Calculated properties

We ran rVV10 on the point defect $\mathrm{Ga_{Hg}}$ (next to 1 Se and 5 Te) in monoclinic HgSeSnTe (Pm) (in-plane biaxial strain of -1.6%, (100)-oriented ({100} in the tetragonal setting), 1 of 8 sites doped) and found that its density of states within about 0.4 eV of the Fermi level is 0.360 states/eV per atom.

When the point defect $\mathrm{Ti_{Al}}$ in hexagonal AlBNP (P$\bar{6}$m2) (with 8.33% titanium and +1.5% equibiaxial strain parallel to (0001) in the ordered crystal's frame) is calculated with PBE+D3(BJ), the lattice constant a is 3.208 Å, the lattice constant c is 6.305 Å, the mean distance from the doped site to its 3 nearest neighbours is 1.900 Å and the change in volume per atom is -2.200 %.

When the point defect $\mathrm{Si_{B}}$ in dolomite-type B$_2$MgO$_6$Sn (12.5% Si substitution) is calculated with DFT-r2SCAN, the lattice constant a is 4.763 Å, the lattice constant c is 15.01 Å, the mean distance from the doped site to its 3 nearest neighbours is 1.614 Å and the change in volume per atom is 2.628 %.

We ran DFT-PBE on InGaP6O18 (P1) (remark: doubtful) and found that its hole mass (harmonic mean over directions) is 3.939 m_e.

When triclinic silver manganese phosphate (P$\bar{1}$) is calculated with DFT-r2SCAN, the energy of formation is -2.0 eV per atom.

We ran DFT-PBE on monoclinic InN$_4$Sc$_3$ (C2/m) and found that its lattice constant a is 10.66 Å, its lattice constant b is 3.234 Å, its lattice constant c is 5.583 Å, its density is 5.352 g/cm³, its mean distance to the nearest neighbour is 2.239 Å and its β of the conventional cell is 99.74 °.

When TaAsBr (R3m) is calculated with PBE+D3(BJ), the lattice constant a is 3.444 Å, the lattice constant c is 18.91 Å, the density is 8.615 g/cm³, the mean distance to the nearest neighbour is 2.603 Å and the mean spacing of the layers is 6.302 Å.

We ran DFT-PBEsol on the (110) face of magnesium oxide (7.5 Å slab) and found that its ionization potential is 4.7 eV. In the lab, MgO (Fm-3m) shows an ionisation energy of 9.1 eV (UPS).

We ran PBE+D3(BJ) on the point defect $\mathrm{P_{Se}}$ (site 3 of 3) in trigonal Hf$_4$Se$_3$Te$_5$ (P3m1) (11.1% P substitution) and found that its density of states within about 0.4 eV of the Fermi level is 0.244 states/eV per atom.

When the (0001) surface of hcp Al (P63/mmc) (11.7 Å film) is calculated with DFT-PBEsol, the surface energy is 0.9 J/m². When Al (fcc, Fm-3m) is measured, the mean surface energy is 1.14 J/m².

When a sheet of ZrTe5 (Cmcm) (3 layers) is calculated with r²SCAN+D3(BJ) (remark: doubtful), the cleavage energy is 0.3 J/m².

We ran DFT-PBEsol on orthorhombic GaSSeTl (Fmmm) and found that its energy of formation is -0.6 eV per atom.

When monoclinic niobium pentoxide (P2$_1$/m) is calculated with HSE06@PBE, the computed smallest direct gap is 4.917 eV. In experiments on Nb2O5 (orthorhombic, Pbam), the band gap is 3.5 eV.

When the neutral point defect $\mathrm{Zn_{Te}}$ (2-fold site) in monoclinic Hg$_2$Te$_3$Zn (C2) (relative to the pure elements, supercell of 24 atoms) is calculated with DFT-PBE, the defect formation energy is 1.1 eV.

We ran r²SCAN+D4 on the (11$\bar{2}$0) face of trigonal Cd$_2$MgTe$_3$ (P3m1) (7.0 Å slab) and found that its electron affinity is 3.5 eV.

When Sn substituting for Hf in Hf2TaNbN4 (P-6m2) (1 in 8) is calculated with DFT (LDA), the density of states within about 0.4 eV of the Fermi level is 0.338 states/eV per atom.

When the (110) surface of RhPt (P4/mmm) (7.7 Å film) is calculated with MACE-MPA-0 (machine-learned potential), the surface energy is 2.1 J/m².

We ran DFT (LDA) on the (0001) face of rhombohedral scandium oxide (R$\bar{3}$c) (9.4 Å slab) and found that its electron affinity is 4.3 eV.

When hexagonal BCo$_3$NiY (P6/mmm) is calculated with SevenNet-l3i5 (machine-learned potential), the energy of formation is -0.4 eV per atom.

We ran DFT-PBEsol on the (100) surface of WMoSi4 (C2/m) (3.9 Å film) and found that its surface energy is 2.6 J/m².

We ran DFT-PBE on orthorhombic barium monosilicide (Cmcm) and found that its volume is 32 Å³ per atom. Experiment gives BaSi (Cmcm) a volume of 30.97 Å³/atom (diffraction).

When the (10-10) surface of PbS (P63mc) (14.2 Å film) is calculated with PW91 (remark: doubtful: it includes the strain energy of another functional's geometry), the surface energy is 0.3 J/m².

When orthorhombic indium tantalate (Cmmm) (subjected to +2% equibiaxial strain parallel to (100), a {110} plane of the underlying tetragonal lattice) is calculated with DFT-PBE, the lattice constant a is 6.782 Å, the lattice constant b is 7.239 Å and the lattice constant c is 3.229 Å.

We ran DFT (LDA) on the (100) face of tetragonal AlGaN$_2$ (P$\bar{4}$m2) (7.9 Å slab) (remark: doubtful: it includes the strain energy of another functional's geometry) and found that its surface energy is 2.3 J/m².

We ran PW91 on cubic SSe$_3$ (Im$\bar{3}$m) and found that its density of states within about 0.4 eV of the Fermi level is 0.484 states/eV per atom.

We ran PBE+D3(BJ) on MgCdSTe (P3m1) and found that its computed band gap is 0.7 eV.

We ran DFT-PBE on the point defect $\mathrm{Si_{As}}$ in orthorhombic AsCu$_3$S$_4$ (Pmn2$_1$) (on 1 of 4 sublattice sites) and found that its substitution energy is -1.9 eV.

When a (001) surface slab of AuSn$_4$ (≈10-Å-thick layer) is calculated with DFT-PBE, the lattice constant a is 6.599 Å, the lattice constant b is 11.95 Å, the mean distance to the nearest neighbour is 2.822 Å and the height between the outermost atoms is 8.915 Å.

We ran DFT-PBEsol on a (100) film of HfZrSi2 (about 11 Å thick (on the ordered crystal's own axes), with Sc for the outermost Zr) and found that its density of states within about 0.2 eV of the Fermi level is 0.468 states/eV per atom.

We ran rVV10 on hexagonal Al$_5$BN$_6$ (P$\bar{6}$2m) (remark: doubtful: the cell and its end members may not have kept one structure) and found that its energy of mixing from BN and AlN in the P-6m2 structure is 123.1 meV/atom.

We ran AM05 on the (100) face of tetragonal InPb$_4$Te$_5$ (I4/mmm) (6.8 Å slab) (remark: doubtful: it includes the strain energy of another functional's geometry) and found that its surface energy is 0.4 J/m².

We ran DFT-PBEsol on the (100) face of γ''-NbNi$_3$ (I4/mmm) (7.2 Å slab) and found that its work function is 4.6 eV.